{"compound": "Nb₃Ni₄", "space_group": "I4/mmm, #139", "system": "(110) in-plane biaxial strain of +1.5%", "method": "CHGNet 0.3.0 (machine-learned potential)", "V/N [A^3/atom]": 14.2}
{"compound": "SrH2", "space_group": "P63/mmc", "method": "WC", "V/N [A^3/atom]": 13.2, "lab value": "SrH2 (Pnma): volume 14.93 Å³/atom (293 K, diffraction)"}
{"compound": "Co₃Pd₅", "space_group": "P4/mmm, #123", "system": "(001) in-plane biaxial strain of +3%", "method": "LDA", "V/N [A^3/atom]": 13.1}
{"compound": "magnesium sesquicarbide", "space_group": "C2/m, #12", "method": "r²SCAN", "V/N [A^3/atom]": 10.8}
{"compound": "Sc₂W", "space_group": "I4/mmm, #139", "method": "HSE03", "V/N [A^3/atom]": 21.3}
{"compound": "Ti₂Cu₃", "space_group": "P4/nmm, #129", "method": "SevenNet-l3i5 (machine-learned potential)", "V/N [A^3/atom]": 13.8, "lab value": "volume 13.67 Å³/atom (diffraction)"}
{"compound": "CF4", "space_group": "Fdd2", "method": "r2SCAN+D3(BJ)", "V/N [A^3/atom]": 12.5, "lab value": "CF4 (C2/c): volume 13.32 Å³/atom (diffraction)"}
{"compound": "rhombohedral holmium oxyfluoride", "method": "SevenNet-0 (machine-learned potential)", "V/N [A^3/atom]": 13.2}
{"compound": "RePt₃O₆", "space_group": "Cmmm, #65", "method": "r2SCAN+rVV10", "V/N [A^3/atom]": 11.3}
{"compound": "SrIrRhO₆", "space_group": "P312, #149", "method": "MACE-MPA-0 (machine-learned potential)", "V/N [A^3/atom]": 14.5}
{"compound": "Sr₂HfSnO₆", "space_group": "P4/mmm, #123", "method": "r²SCAN", "V/N [A^3/atom]": 13.6}
{"compound": "iron telluride", "space_group": "P6₃/mmc, #194", "method": "r²SCAN", "V/N [A^3/atom]": 20.0, "lab value": "volume 17.67 Å³/atom (diffraction)"}
{"compound": "LuScCu₂O₂Se₂", "space_group": "P4mm, #99", "system": "under 10 GPa pressure", "method": "HSE06", "V/N [A^3/atom]": 14.2}
{"compound": "ZnS₂C₂Se₆F₆", "space_group": "R3̄, #148", "system": "under 4 GPa pressure", "method": "rev-vdW-DF2", "V/N [A^3/atom]": 17.0}
{"compound": "SnWSe₄", "space_group": "P2/m, #10", "method": "rev-vdW-DF2", "V/N [A^3/atom]": 24.0}
{"compound": "C₈H₈BrNO₂", "space_group": "P2₁, #4", "system": "under 4 GPa pressure", "method": "r2SCAN+D3(BJ)", "V/N [A^3/atom]": 8.6, "lab value": "C8H8BrNO2 (P21) at ambient pressure: volume 10.97 Å³/atom (296 K, diffraction)"}
{"compound": "NpCuPO", "space_group": "P4/nmm, #129", "system": "uniaxial strain ∥ [001]: +0.8%", "method": "r²SCAN", "V/N [A^3/atom]": 14.8, "lab value": "unstrained NpCuPO (P4/nmm): volume 14.57 Å³/atom (100 K, diffraction)"}
{"compound": "AgCu₄Sn", "space_group": "F4̄3m, #216", "method": "SevenNet-l3i5 (machine-learned potential)", "V/N [A^3/atom]": 14.6}
{"compound": "In₂CdTe₂", "space_group": "P2₁/m, #11", "method": "r²SCAN", "V/N [A^3/atom]": 31.4}
{"compound": "TaW₇", "space_group": "Immm, #71", "method": "EAM (force field)", "V/N [A^3/atom]": 16.1}
{"compound": "SrCaAs4O8", "space_group": "Cm", "method": "r2SCAN+D3(BJ)", "V/N [A^3/atom]": 16.0}
{"compound": "L12 NbCo₃", "system": "uniaxial strain ∥ [001]: -0.8%", "method": "r²SCAN", "V/N [A^3/atom]": 11.6}
{"compound": "Mg₂AlBiO₆", "space_group": "R3, #146", "system": "(0001) in-plane biaxial strain of -0.8%", "method": "PBEsol", "V/N [A^3/atom]": 10.5}
{"compound": "BaBiF₆", "space_group": "C2/m, #12", "method": "rev-vdW-DF2", "remark": "doubtful: it relaxed to a cell whose proportions differ from the given one's by over 8%", "V/N [A^3/atom]": 16.4}